First-principles data

Crystal; Symmetry; System; Theory; Volume per atom [Å^3/atom]; expt.
GaB2As3; #156; -; DFT-r2SCAN; 17; -
Ti2N2O; Cmc21; -3% biaxial strain in the (100) plane; SevenNet-0+D3(BJ) (machine-learned potential); 15; -
L12 trinickel silicide; -; at a pressure of 10 GPa; DFT-PBEsol; 10; -
ReW3; #123; -; DFT-PBEsol; 15; -
cadmium telluride; #181; -; Stillinger-Weber (force field); 32; CdTe (F-43m): volume 34.01 Å³/atom (diffraction)
antiperovskite Ca3SnO; Pm-3m; -; MS2; 23; volume 22.59 Å³/atom (diffraction)
lanthanum niobate; #115; at a pressure of 12 GPa; PET-OMat-S+D3(BJ) (machine-learned potential); 12; LaNbO4 (C2/c) at ambient pressure: volume 13.85 Å³/atom (diffraction)
SnNiPF; P4/mmm; at 4 GPa; PET-OMat-S (machine-learned potential); 16; -